Simulation summary

GGA-PBE predicts that tetragonal KInSe2 (space group #122) (-1% biaxial strain in the (001) plane) has a volume per atom of 35 Å3/atom. Experiment gives unstrained KInSe2 (C2/c) a volume of 31.17 Å³/atom (diffraction). GGA-PBE gives tetragonal AgInCr2O8 (space group #82) (remark: doubtful) a length of lattice vector a of 4.960 Å, a lattice constant c of 11.63 Å, a mass density of 5.276 g cm⁻³, an average distance from each atom to its closest neighbor of 1.789 Å, a min. Ag–1NN distance of 2.421 Å and a longest Ag bond length in the first coordination shell of 2.519 Å.